First-principles data

## nickel beryllium hydride Ni5Be3H (P4/mmm)
r2SCAN meta-GGA results
volume: 8.3 Å³/atom

## Cs2ZnSiO4 (I-4)
DFT-LDA results
volume: 16.0 Å³/atom

## diphosphorus pentoxide (P321)
r2SCAN meta-GGA results
volume: 12.8 Å³/atom
measured: P2O5 (Pnma): volume 11.50 Å³/atom (233 K, diffraction)

## RbGeAsI6 (R3)
r2SCAN meta-GGA results
volume: 48.4 Å³/atom

## calcium platinum silicide CaPtSi (I4_1md)
DFT (PBEsol) results
volume: 20.4 Å³/atom

## Na5As2H (Cmc2_1)
r2SCAN meta-GGA results
volume: 23.4 Å³/atom

## lithium thallium antimonide Li6TlSb (R-3m)
r2SCAN meta-GGA results
volume: 17.8 Å³/atom

## Ag3BrCl2 (P-3m1)
r2SCAN meta-GGA results
volume: 22.3 Å³/atom